Simulation summary

Crystal	Space group	System	Functional	Remark	Result	measured
ferroelectric LiTaO3	R3c	-	PET-OMAD-S (machine-learned potential)	-	volume 10.5 Å³ per atom	volume 10.56 Å³/atom (diffraction)
C15 Rh$_{2}$Lu	Fd$\bar{3}$m, No. 227	-	PBEsol	-	density 12.62 g/cm³; mean distance to the nearest neighbour 2.757 Å; lattice constant a 7.373 Å; mean distance from the Rh site to its 6 nearest neighbours 2.607 Å	a = 7.412 Å (C15 Cu2Mg type)
CaCN2	R-3m	-	PET-OMat-S (machine-learned potential)	-	mean lattice thermal conductivity at 300 K 12.79 W/(m K); lattice thermal conductivity across the c axis at 300 K 12.57 W/(m K); lattice thermal conductivity along the c axis at 300 K 13.24 W/(m K); mean lattice thermal conductivity at 300 K with a single isotope of each element 12.97 W/(m K)	-
chalcopyrite CdSiAs2	I-42d	-	PBEsol	without LO-TO splitting	top optical phonon 381 cm⁻¹	-
beta-AlLi	-	uniaxial strain ε = +1.5% along [111]	PBEsol	-	resistivity at 300 K 33.6 μΩ cm	unstrained AlLi (NaTl type, Fd-3m): resistivity 10 μΩ cm (approximate value)
fcc Pb	-	-	PBEsol	doubtful	density of states within about 0.4 eV of the Fermi level 0.479 states/eV per atom	-
tetragonal Ru$_{2}$YSi$_{2}$	I4/mmm, No. 139	in the unit cell of LaRu$_{2}$Si$_{2}$	PBEsol	-	mean distance to the nearest neighbour 2.555 Å; mean distance from the Y site to its 18 nearest neighbours 3.284 Å	-
Hf3TaC4	Pm-3m	-	PBE	doubtful	density of states within about 0.4 eV of the Fermi level 0.197 states/eV per atom	-